1. Ru₃As₇P₅ (P1, triclinic), +2% [010] uniaxial strain: HSE06 hybrid DFT theoretical band-gap energy 1.43 eV
2. Cu3Au-type NbIr₃, +1% [110] uniaxial strain: DFT (PBEsol) lowest q = 0 optical phonon frequency ν_opt (minus sign if imaginary) 134.3 cm-1
3. NaMgTlF₄ (I4mm, tetragonal): mBEEF E_form -2.97 eV/atom
4. LaNbO₄ (lanthanum orthoniobate) (I4₁/amd, tetragonal): HISS theoretical band-gap energy 6.65 eV [measured: LaNbO4 (C2/c): optical gap 4.35 eV (from a fit that allows for excitons, at an unstated temperature, by diffuse reflectance, on a powder)]
5. Fr2Cs2CuBr3 (Cmmm): r2SCAN meta-GGA volume per atom 50.6 Å3/atom
6. Ba₂SrIn₂As₄ (C2/m, monoclinic): PBEsol+D3 (remark: doubtful: it includes the strain energy of another functional's geometry) E_form -0.86 eV/atom
7. TaIr7 (Fm-3m): HSEsol volume per atom 14.1 Å3/atom
8. CsLiTe (P4/nmm, tetragonal): MACE-MPA-0 (machine-learned potential) lowest q = 0 optical phonon frequency ν_opt (minus sign if imaginary) 46.99 cm-1